chalcopyrite As2GeZn, at 2 GPa
functional: LDA
remark: without LO-TO splitting
top zone-centre optical mode: 282 1/cm
experiment: As2GeZn (I-42d) at ambient pressure: highest zone-centre phonon 276 cm⁻¹ (room-temperature micro-Raman)

AgAl2CuO4 (space group P-6m2), -2.4% biaxial strain in the (0001) plane
functional: r²SCAN
unit-cell edge length a: 2.795 Å
lattice constant c: 11.85 Å
crystallographic density Dx: 5.990 g/cm3
mean distance to the closest neighbouring atom: 1.905 Å
minimum distance from Al to its nearest neighbors: 1.885 Å
distance from aluminum to the furthest atom in its first coordination sphere: 1.887 Å

AuC2Nb4Si (space group P-6m2)
functional: TPSS
density of states N(E) averaged over approximately EF ± 0.2 eV: 0.544 states/eV per atom

CuMo3 (space group Pm-3n)
functional: PBEsol
EPC constant λ: 0.594
electron mean free path at 300 K: 3.414 nm

SrVO2 (space group R-3m), on the lattice of CaVO2
functional: LAK
remark: doubtful: so small a gap may close between the k-points
calculated energy gap: 0.05 eV

TiRu2Ni (space group P4/mmm)
functional: HSE06
lowest zone-center optical phonon frequency (negative if imaginary): 123.7 1/cm

ordered PtI0.5Br1.5 (space group P1), -2% biaxial strain in the (001) plane
functional: PBEsol
mean atomic volume: 28.2 Å³/atom

CoLa2NiO6 (space group R-3)
functional: HSEsol
calculated energy gap: 1.71 eV

Li3Te2 (space group P-3m1)
functional: HISS
calculated energy gap: 0.00 eV

PtRb2Se2 (space group Immm), on the lattice of Rb2PtS2
functional: PBEsol
lowest zone-center optical phonon frequency (negative if imaginary): 47.88 1/cm

H6NaRuY (space group F-43m), -2.4% biaxial strain in the (111) plane, other dimensions held
functional: r²SCAN
remark: without LO-TO splitting
top zone-centre optical mode: 1915 1/cm

ordered Nb0.5Ta0.5Mo2 (space group Cmmm)
functional: r²SCAN
room-temperature resistivity: 4.4 μΩ-cm